DFT results

PET-OMat-S (machine-learned potential) gives C₄Hf₃V (space group I4/mmm, no. 139) (remark: without LO-TO splitting) a highest optical phonon frequency at Γ of 680 1/cm. PET-OMat-S (machine-learned potential) predicts that Be₂CuScTe₄ (space group I4̄2m, no. 121) (remark: without LO-TO splitting) has a highest optical phonon frequency at Γ of 442 1/cm. GGA-PBEsol predicts that cubic NiP₂ (remark: without LO-TO splitting) has a highest optical phonon frequency at Γ of 474 1/cm. GGA-PBEsol predicts that ScNi5 (space group F-43m) (remark: without LO-TO splitting) has a highest optical phonon frequency at Γ of 413 1/cm. HSE gives GaO₃Sc (space group P6₃/mmc, no. 194) (remark: without LO-TO splitting) a highest optical phonon frequency at Γ of 696 1/cm. r²SCAN gives Hg2TiSe2S2 (space group Fmm2) (remark: without LO-TO splitting) a highest optical phonon frequency at Γ of 407 1/cm. r2SCAN+D3(BJ) gives akimotoite (MgO₃Si) (space group R3̄, no. 148) (remark: without LO-TO splitting) a highest optical phonon frequency at Γ of 810 1/cm. When it is measured, the highest zone-centre phonon is 802 cm⁻¹ (powder, 293 K, Raman spectroscopy). HSE predicts that CuI₂Rb₃ (space group Immm, no. 71) (lattice parameters set to Rb₃AuI₂ values) (remark: without LO-TO splitting) has a highest optical phonon frequency at Γ of 77 1/cm.